DFT results

[PET-OMat-S (machine-learned potential)] CoMnS3 [P21/m]: shear modulus (Hill average) = 45.06 GPa, Young's modulus (Hill average) = 109.2 GPa, Poisson's ratio (Hill average) = 0.212, longitudinal speed of sound in a polycrystal = 5.238 km/s, transverse speed of sound in a polycrystal = 3.168 km/s, elastic Debye temperature = 417.8 K
[DFT (r2SCAN)] orthorhombic AlGa₅P₅Sb [Pmm2, no. 25]: lattice constant a = 3.934 Å, lattice constant b = 3.941 Å, lattice constant c = 16.72 Å
[DFT (r2SCAN)] tetragonal In₃Pd₄Mg [I4/mmm, no. 139], point defect Cd(Mg), 1 in every 4 substituted: substitution energy = 0.68 eV
[DFT (r2SCAN)] MnFe2C [P21/c] (remark: doubtful: it includes the strain energy of another functional's geometry): formation energy = 0.25 eV/atom
[DFT (r2SCAN)] rhombohedral Ga₇Te₁₀ [R32, no. 155]: formation energy = -0.41 eV/atom; vs expt.: formation enthalpy = -958 kJ/mol (relying on a tabulated enthalpy of Ga₂Te₃, at 298 K, by the electromotive force method)
[MACE-MPA-0 (machine-learned potential)] LuSc5Se4S4 [P-1]: formation energy = -1.86 eV/atom
[hybrid DFT (HSE06)] tetragonal Ga₂AlPdNi₄ [P4/mmm, no. 123]: calculated band gap = 0.00 eV
[DFT (r2SCAN)] V2CrMn [Fm-3m], neutral N interstitial, 32-atom cell, from the pure elements: formation energy = -1.05 eV
[rVV10] orthorhombic ReMoNb₂S₈ [Imm2, no. 44], point defect Cl(S) (site 3 of 4), 1 in every 16 substituted (remark: doubtful: the average over energy may be far from the value at the Fermi level itself, and can even change the other way): density of states within about 0.4 eV of the Fermi level = 0.486 states/eV per atom
[r2SCAN+SOC] (100) tetragonal AuNb₈ surface [I4/mmm, no. 139], 9.7-Å-thick slab (remark: doubtful: it includes the strain energy of another functional's geometry): surface energy = 2.94 J/m2
[DFT-PBEsol] In4GaTe5 [Immm], (010) surface, 12.3 Å film: surface energy = 0.21 J/m2
[DFT (r2SCAN)] orthorhombic Ga₄AgSr₂Ge₃ [C222, no. 21], point defect As(Ge) (4-fold site), 1 in every 9 substituted: lattice constant a = 6.526 Å, lattice constant b = 6.545 Å, lattice constant c = 10.22 Å, mean distance from the doped site to its 4 nearest neighbours = 2.716 Å, change in volume per atom = 0.380 %
[r2SCAN+SOC] Ti2Nb2C3N [R-3m], (11-20) surface, 6.2 Å film: work function = 3.80 eV
[OFR2] tetragonal Ga₃RhCa [I4mm, no. 107]: density of states within about 0.2 eV of the Fermi level = 0.503 states/eV per atom
[hybrid DFT (HSE06)] Cu2CdGeSe4 [Pc], Al substituting for Cd, 1 in 4: substitution energy = 0.46 eV
[DFT-PBEsol] hexagonal CuCo₄ [P6̄m2, no. 187], point defect Au(Cu), dopant: Au, 16.7%: density of states within about 0.4 eV of the Fermi level = 0.953 states/eV per atom, spin polarisation near the Fermi level = -48.55 %, net spin moment of the cell = 37.27 μB, largest spin moment on one atom = 1.629 μB
[r2SCAN+rVV10] L10 FeNi [P4/mmm, no. 123], point defect Ge(Fe), 1 in every 16 substituted (remark: doubtful: it includes the strain energy of another functional's geometry): substitution energy = -0.20 eV
[hybrid DFT (HSE06)] LaPSe [Pnma]: calculated band gap = 0.96 eV
[DFT-PBEsol] (100) orthorhombic PdKH surface [Cmcm, no. 63], 13.6-Å-thick slab: electron affinity = 2.72 eV
[optB88-vdW] rhombohedral MnCa₂I₆ [R3̄, no. 148], 2D sheet, layer count 2: net magnetic moment = 0.56 μB/atom
[DFT (r2SCAN)] Nb3Se [Pm-3n]: density of states within about 0.4 eV of the Fermi level = 0.525 states/eV per atom
[hybrid DFT (HSE06)] (110) tetragonal Al₂NiRu₂ surface [I4mm, no. 107], 8.3-Å-thick slab: work function = 4.97 eV
[vdW-DF-cx] rhombohedral ZrSe₂ [R3̄m, no. 166]: calculated band gap = 0.31 eV; vs expt.: ZrSe2 (1T, P-3m1): band gap = 1.1 eV
[hybrid DFT (HSE06)] (100) tetragonal ZnAu₂MgBa surface [I4̄m2, no. 119], 4.3-Å-thick slab (remark: doubtful): work function = 2.79 eV
[PET-OMAD-S (machine-learned potential)] tetragonal In₂Al₃LiS₄Se₄ [P4̄, no. 81]: bulk modulus = 30 GPa
[DFT-PBEsol] (010) monoclinic NaPSe₃ surface [C2/m, no. 12], 7.7-Å-thick slab: surface energy = 0.20 J/m2
[MACE-MPA-0 (machine-learned potential)] trigonal Al₄InBAs₆ [P3m1, no. 156], point defect Zn(In), 1 in every 4 substituted: substitution energy = -0.42 eV
[GAM] Ba3SrSi6 [Amm2] (remark: doubtful: it includes the strain energy of another functional's geometry): formation energy = -0.08 eV/atom
[DFT-PBEsol] Al2V2O7 [C2/c], (001) surface, 4.8 Å film: ionization energy = 4.81 eV
[DFT-PBEsol] LaRhPdSi2 [I-4m2], (100) surface, 8.3 Å film: work function = 4.04 eV
[hybrid DFT (HSE06)] monoclinic Pb₂Sn₂Zn₂Ba₃ [Cm, no. 8]: formation energy = -0.57 eV/atom
[DFT-PBEsol] hexagonal Cu₃CdMgSi [P6₃mc, no. 186]: volume = 14.0 Å³/atom